Simulation summary

compound  space group  measured  theory  result
Ni5SnB  #123  -  r²SCAN  interband ε2 (3 eV) 9.7; interband ε2 (5 eV) 7.1
Tb2AuAl6Si4  R-3m  -  r²SCAN  mean Bader charge (Tb) 1.52 e; mean Bader charge (Au) -4.01 e; mean Bader charge (Al) 1.86 e; mean Bader charge (Si) -2.55 e
V2Si  Pnma  -  r²SCAN  mean Bader basin volume (V) 11.0 Å³; mean Bader basin volume (Si) 16.8 Å³
Cr4GeC2As  #187  -  r²SCAN  volume 11.9 Å³/atom
ordered TiGa1.5Al1.5  #47  -  r²SCAN  electrons per atom (filled shells, Al 3p) 2.1; band centre from the Fermi level (filled shells, Al 3p) -4.65 eV
Ca8Si11  #44  -  r²SCAN  wavelength (dip in reflectance) 660 nm; reflectance (dip in reflectance) 35 %
MnIn2F8  #12  -  r²SCAN+U  field gradient Vzz (Mn) -5.61 ×10²¹ V/m²; field gradient's asymmetry (Mn) 0.95; quadrupole coupling size (Mn) 44.7 MHz; highest NQR line (Mn) 11.9 MHz; field gradient Vzz (In) -8.76 ×10²¹ V/m²; field gradient's asymmetry (In) 0.29
Ta6RhSn  #200  -  r²SCAN  mean Bader basin volume (Ta) 16.7 Å³; mean Bader basin volume (Rh) 20.9 Å³; mean Bader basin volume (Sn) 20.9 Å³
CaMgSc4O8  #160  -  r²SCAN  electron mass (in the ab plane) 1.0 m_e; electron mass (along c) 1.1 m_e
Ir5Zn2SiB2  #127  -  r²SCAN  mean Bader basin volume (Ir) 16.7 Å³; mean Bader basin volume (Zn) 10.0 Å³; mean Bader basin volume (Si) 8.4 Å³; mean Bader basin volume (B) 6.0 Å³
Ti4NbNi  #123  -  r²SCAN  bulk modulus 138 GPa
KYGeS4  #4  band gap 3.15 eV  HSE06  theoretical band gap 3.45 eV